Simulation summary

- A15 V3Si [Pm-3n], Zn substituting for Si, 12.5% Zn: PBE (remark: doubtful) average DOS within approximately ±0.4 eV of the Fermi level 1.211 states/eV per atom
- Te5Se [#3]: PBE unit cell dimension a 5.805 Å, lattice constant b 4.520 Å, lattice parameter c 7.668 Å
- Mo4YN5 [#123]: PBEsol average DOS within approximately ±0.4 eV of the Fermi level 0.609 states/eV per atom
- Sn4S5Se3 [#160]: PBEsol+D3(BJ) calculated largest Eg near the Fermi energy 0.617 eV, calculated E_LUMO − E_HOMO 0.617 eV [experiment: SnS1.25Se0.75 (alloy, P-3m1): optical gap 1.71 eV (300 K, piezoreflectance)]
- Co3NiSiGe [Pm]: r2SCAN (remark: doubtful: it includes the strain energy of another functional's geometry) formation energy per atom -0.21 eV atom⁻¹
- CdZnSSe [P3m1], Li substituting for Zn (site 3 of 3), 1 in 9: PBE unit cell dimension a 4.083 Å, lattice parameter c 20.50 Å, average bond length at the dopant site (4 nearest neighbors) 2.546 Å, per-atom volume change ΔV/V0 -0.113 %
- (10-10) wurtzite zinc(II) sulfide surface [#186], 6.7 Å slab: PBE0@PBE E_vac − E_VBM 7.24 eV [experiment: ZnS (phase not stated): ionisation energy 7.5 eV (photothreshold)]
- LaYScTl9 [P3m1]: LDA average DOS within approximately ±0.4 eV of the Fermi level 0.524 states/eV per atom
- YCl, sheet: r2SCAN work function Φ 4.60 eV
- stishovite (silicon dioxide), (001)-oriented surface, 8.1 Å slab: PBEsol E_vac − E_VBM 6.78 eV [experiment: SiO2 (amorphous): ionisation energy 9.4 eV]
- (110) γ''-iron mononitride surface, 9.0 Å slab: WC surface energy per unit area 1.78 J/m2
- SnSSe [P3m1]: PBE+D3(BJ) calculated Eg^dir 0.915 eV